In the lab, GdCrO3 (Pnma) shows a = 5.508, b = 7.615, c = 5.325 Å (polycrystal, 295 K, powder X-ray diffraction, on the paper's own axes).
Task: estimate the DFT (PBEsol) result for orthorhombic GdCrO3 (remark: not the ground state).
Answer: lattice parameter along the a axis 5.521 Å, length of lattice vector b 7.555 Å and lattice parameter c 5.265 Å

Task: estimate the PET-MAD-S 1.6 (machine-learned potential) result for BeZnSi2As4 (I-4, tetragonal).
Answer: incompressibility 74 GPa

Task: estimate the hybrid DFT (HSE06) result for Mg2Cd3Te5 (Imm2, orthorhombic).
Answer: lattice parameter along the a axis 4.622 Å, length of lattice vector b 23.07 Å, lattice parameter c 6.506 Å, crystal density 4.901 g/cm3, average nearest-neighbour interatomic distance 2.811 Å and shortest interatomic distance 2.797 Å

Q: What does r2SCAN+SOC give for the (001) facet of La3Pt4Ge2 (C2/m, monoclinic) (16.5 Å thick)?
A: The density of electronic states g(E) within roughly 0.2 eV on either side of the Fermi level is 0.542 states/eV per atom.

Task: estimate the DFT (r2SCAN) result for a neutral silicon monovacancy (V_Si) in B20 TcSi (in the technetium-rich limit, using a cell of 32 atoms).
Answer: formation energy E_f 2.19 eV

Task: estimate the PET-OMat-S (machine-learned potential) result for Y2SnC (P63/mmc).
Answer: ΔE_f -0.60 eV atom⁻¹

Task: estimate the HSE12 result for Sc2FeSi2 (C2/m, monoclinic).
Answer: density of electronic states g(E) within roughly 0.4 eV on either side of the Fermi level 0.334 states/eV per atom

Task: estimate the DFT (r2SCAN) result for scandium incorporated on the vanadium sublattice (Sc_V) in scheelite-type YVO4 (1/4 substitution).
Answer: cell spin magnetic moment 2 Bohr magnetons and maximum atom-resolved spin moment 0.632 Bohr magnetons

Task: estimate the DFT (r2SCAN) result for a sheet of ZrBrCl.
Answer: E_vac − E_VBM 4.64 eV

Task: estimate the DFT (r2SCAN) result for the (100) surface of ZrNi2Si2 (P4/nmm) (7.6 Å film).
Answer: surface energy per unit area 2.05 J/m²

Q: What does AM05 give for the (10-10) facet of Ca2Pd4InSn (P-3m1, trigonal) (3.9 Å thick) (remark: doubtful)?
A: The density of electronic states g(E) within roughly 0.2 eV on either side of the Fermi level is 0.669 states/eV per atom.

Q: What does rSCAN give for a neutral molybdenum monovacancy (V_Mo) (site 2 of 2) in Ti4Mo3Al9 (P4/mmm, tetragonal) (32-atom supercell)?
A: The density of electronic states g(E) within roughly 0.4 eV on either side of the Fermi level is 0.615 states/eV per atom.

Task: estimate the HISS result for WTaMoRu5 (Cm, monoclinic).
Answer: density of electronic states g(E) within roughly 0.4 eV on either side of the Fermi level 0.503 states/eV per atom and enthalpy of mixing ΔH_mix from the Fmm2 end members WMo2Ru5 and WTa2Ru5 -2.946 meV/atom

Task: estimate the hybrid DFT (HSE06) result for the (010) facet of Na2HOBr (P2_1/m, monoclinic) (7.4 Å thick).
Answer: distance between the top and bottom atomic planes of the slab 7.129 Å and shortest interatomic distance 0.957 Å

Q: What does DFT (r2SCAN) give for Co5Si (P4/mmm, tetragonal)?
A: The density of electronic states g(E) within roughly 0.2 eV on either side of the Fermi level is 0.625 states/eV per atom, the spin polarisation of the electronic states near the Fermi level is -48.37 % and the maximum atom-resolved spin moment is 2.024 Bohr magnetons.

Task: estimate the DFT (PBEsol) result for the (11-20) facet of KScSe2 (R-3m, rhombohedral) (5.9 Å thick).
Answer: calculated VBM–CBM gap 1.18 eV